Computed values

monoclinic LiFeSn₂O₆ (C2/c, #15), (001) slab, 5.5 Å thick film by DFT-r2SCAN (remark: not the ground state; doubtful: the result may have an error that comes from the set-up or the analysis) -> highest spin magnetic moment among all atomic sites 3.868 μB
tetragonal NiTa₂O₆ (P4₂/mnm, #136) by r²SCAN-L -> highest spin magnetic moment among all atomic sites 1.623 μB [experiment: ordered moment = 1.93 μB (tri-rutile, for Ni, 2 K, neutron powder diffraction)]
monoclinic K₂H₂MnOF₅ (P2₁/m, #11) by DFT-r2SCAN (remark: not the ground state) -> highest spin magnetic moment among all atomic sites 3.426 μB
monoclinic Rb₂NaMnO₄ (P2₁/m, #11), technetium-on-manganese substitution (Tc_Mn), 1/4 substitution by DFT-r2SCAN -> highest spin magnetic moment among all atomic sites 1.555 μB
MgMnF4 (C2/c), (001) surface, 5.5 Å film by r²SCAN+rVV10 -> highest spin magnetic moment among all atomic sites 4.403 μB
monoclinic VTaO₄ (P2₁/c, #14), (010) slab, 7.0 Å thick film by DFT-HSE06 -> highest spin magnetic moment among all atomic sites 1.663 μB
triclinic MgMn₂P₂O₈F₂ (P1, #1) by DFT-r2SCAN -> highest spin magnetic moment among all atomic sites 3.455 μB
triclinic CuWO₄ by OFR2 (remark: not the ground state) -> highest spin magnetic moment among all atomic sites 0.631 μB [experiment: ordered moment = 0.67 μB (triclinic cuproscheelite, for Cu)]
monoclinic Fe₂Pd₈Ag (C2/m, #12), (100) slab, 19.8 Å thick film by HSE12 (remark: doubtful: the result may have an error that comes from the set-up or the analysis) -> highest spin magnetic moment among all atomic sites 3.890 μB
VAl2Cl8 (C2/c) by BEEF-vdW -> highest spin magnetic moment among all atomic sites 2.643 μB
tetragonal MoOBr₄ (I4, #79), neutral bromine interstitial (Brᵢ), periodic cell with 30 atoms by r²SCAN+rVV10 (remark: doubtful) -> highest spin magnetic moment among all atomic sites 0.269 μB
tetragonal Ta₂VO₆ (P4₂/mnm, #136), (100) slab, 9.5 Å thick film by MGGAC (remark: not the ground state) -> highest spin magnetic moment among all atomic sites 2.546 μB
hexagonal EuCdSn (P6₃mc, #186) by LDA+U+SOC -> highest spin magnetic moment among all atomic sites 6.718 μB, largest absolute orbital contribution to an atom's magnetic moment 0.022 μB
alpha-Sr2VO4 (I4/mmm) by DFT-HSE06 -> highest spin magnetic moment among all atomic sites 0.814 μB
FeNbO4 (C2/m) by r²SCAN+rVV10 (remark: not the ground state) -> highest spin magnetic moment among all atomic sites 4.027 μB
Na2Li2ZrO4 (C2/m), neutral Li interstitial, 27-atom cell by DFT-r2SCAN -> highest spin magnetic moment among all atomic sites 0.042 μB
cubic CaGd₂O₄ (Fd3̄m, #227) by SOGGA -> highest spin magnetic moment among all atomic sites 6.774 μB
tetragonal NpCl₄ (I4₁/amd, #141) by DFT-PBEsol -> highest spin magnetic moment among all atomic sites 2.927 μB
MgScCrS4 (Imma) by DFT-PBEsol -> highest spin magnetic moment among all atomic sites 2.757 μB
monoclinic KFeCl₄ (P2₁/c, #14) by DFT-HSE06 -> highest spin magnetic moment among all atomic sites 4.039 μB
LiLa2MoO6 (P21/c) by r²SCAN+rVV10 -> highest spin magnetic moment among all atomic sites 0.543 μB
monoclinic ZnMoO₄ (C2/m, #12), chlorine-on-oxygen substitution (Cl_O) (site 3 of 5), 1/16 substitution by DFT-PBEsol (remark: doubtful: two programs disagree under PBEsol) -> highest spin magnetic moment among all atomic sites 0.414 μB
hexagonal RbNiBr₃ (P6₃/mmc, #194), (101̄0) slab, 6.3 Å thick film by optPBE-vdW (remark: not the ground state) -> highest spin magnetic moment among all atomic sites 1.379 μB
tetragonal Sr₂NiO₃Cl (P4/nmm, #129), (100) slab, 3.8 Å thick film by HISS -> highest spin magnetic moment among all atomic sites 1.050 μB
trigonal NbGaF₆ (P312, #149), neutral missing fluorine atom (V_F), periodic cell with 24 atoms by DFT-HSE06 (remark: doubtful: differences from other cells or methods may come from unequal k-meshes, smearings or other settings) -> highest spin magnetic moment among all atomic sites 0.527 μB
rhombohedral RuTlF₆ (R3̄m, #166) by DFT-HSE06 -> highest spin magnetic moment among all atomic sites 1.895 μB
trigonal Zr₄V₂C₃N₃ (P3m1, #156) by DFT-HSE06 -> highest spin magnetic moment among all atomic sites 2.003 μB
rhombohedral GdCuO₃ (R3̄c, #167), zinc-on-copper substitution (Zn_Cu), 1/8 substitution by DFT-r2SCAN (remark: doubtful) -> highest spin magnetic moment among all atomic sites 6.924 μB
tetragonal Ba₂NiN₂ (I4/mmm, #139) by PBEsol+SOC -> highest spin magnetic moment among all atomic sites 0.912 μB, largest absolute orbital contribution to an atom's magnetic moment 0.017 μB
Mg2VI6 (P-31m), sheet, 2 layers by r²SCAN+D3(BJ) -> highest spin magnetic moment among all atomic sites 2.782 μB
tungstenite (WS₂) (P6₃/mmc, #194), gold-on-tungsten substitution (Au_W), 1/8 substitution by SCAN -> highest spin magnetic moment among all atomic sites 0.512 μB
monoclinic Cu₃O₂F₂ (P2₁/c, #14), (010) slab, 12.0 Å thick film by DFT-HSE06 (remark: doubtful: two programs disagree under PBEsol) -> highest spin magnetic moment among all atomic sites 0.777 μB